When Hf (hafnium) (Im-3m, cubic) is calculated with r2SCAN, the atomic volume is 22.2 Å3/atom. In experiments on Hf (P63/mmc), the volume is 22.38 Å³/atom (diffraction). We ran SCAN on layered perovskite Sr2RuO4 (I4/mmm) (remark: doubtful: it includes the strain energy of another functional's geometry) and found that its formation enthalpy is -2.40 eV/atom. We ran PBEsol on F6FeNb (Fm-3m, cubic) (at 3 gigapascals) and found that its electronic DOS in a window of about ±0.2 eV centered on the Fermi energy is 0.562 states/eV per atom, its spin polarisation near the Fermi level is -100 % and its largest single-site spin moment (m_max) is 3.495 μ_B. When ordered MgS0.6Se0.4 (Immm, orthorhombic) is calculated with PET-MAD-S 1.6 (machine-learned potential) (remark: without LO-TO splitting), the highest-frequency Γ mode without LO–TO splitting is 340 cm-1. We ran LDA on Co5Pd2 (Immm, orthorhombic) (NM calculation) and found that its theoretical energy gap is 0.00 eV. When ZrSi2 (zirconium disilicide) (Cmcm, orthorhombic) is calculated with PET-MAD-S 1.6 (machine-learned potential), the bulk modulus is 120 GPa. When FeMn3Pt4 (P4/mmm, tetragonal) is calculated with rVV10 (remark: not the ground state), the formation enthalpy is -0.22 eV/atom. When HgO6Ta2 (P4_2/mnm, tetragonal) is calculated with BEEF-vdW, the electron band mass is 1.10 mₑ. When MgTe6Zn5 (P3m1, trigonal) is calculated with SevenNet-0 (machine-learned potential), the polycrystalline shear modulus in the Voigt-Reuss-Hill approximation is 15.01 GPa, the E_Hill is 40.21 GPa, the elastic constant C11 is 62.55 GPa, the elastic constant C12 is 33.95 GPa, the elastic constant C13 is 27.55 GPa and the elastic constant C33 is 72.05 GPa. We ran PET-OMat-S+D3(BJ) (machine-learned potential) on K2TiBr6 (I4/m) and found that its lowest q = 0 optical phonon frequency ν_opt (minus sign if imaginary) is 24.86 cm-1. When rock salt zirconium nitride is calculated with r2SCAN, the formation enthalpy is -1.99 eV/atom. Experimentally, it has a formation enthalpy of -365.3 kJ/mol (fcc metal lattice, 298 K). We ran MS1 on Ni3O4Sr (P4/mmm, tetragonal) and found that its electronic DOS in a window of about ±0.2 eV centered on the Fermi energy is 0.388 states/eV per atom and its largest single-site spin moment (m_max) is 0.944 μ_B. When Mn3Pt (P-4m2) (+1.5% biaxial strain in the (100) plane) is calculated with PBEsol+SOC, the electronic DOS in a window of about ±0.4 eV centered on the Fermi energy is 1.062 states/eV per atom, the largest single-site spin moment (m_max) is 2.739 μ_B and the magnitude of the largest atomic orbital magnetic moment is 0.045 μ_B. In experiments on unstrained Mn3Pt (Pm-3m), the ordered moment is 3 μB (for Mn, 77 K, neutron powder diffraction). When CH4 (methane) (I-43m, cubic) is calculated with r²SCAN+D3(BJ) (remark: doubtful), the hole conductivity effective mass (directional harmonic mean) is 2.064 mₑ. We ran PET-MAD-S 1.6 (machine-learned potential) on ordered Rb0.5K0.5PbBi (P3m1, trigonal) and found that its polycrystalline shear modulus in the Voigt-Reuss-Hill approximation is 9.99 GPa, its E_Hill is 25.24 GPa, its elastic constant C11 is 30.65 GPa, its elastic constant C12 is 12.78 GPa, its elastic constant C13 is 12.49 GPa and its elastic constant C33 is 24.45 GPa. When Co4FeNi8 (C2/m, monoclinic) (at 8 gigapascals) is calculated with HSE06, the electronic DOS in a window of about ±0.4 eV centered on the Fermi energy is 0.335 states/eV per atom, the spin polarisation near the Fermi level is -39.86 % and the largest single-site spin moment (m_max) is 3.269 μ_B.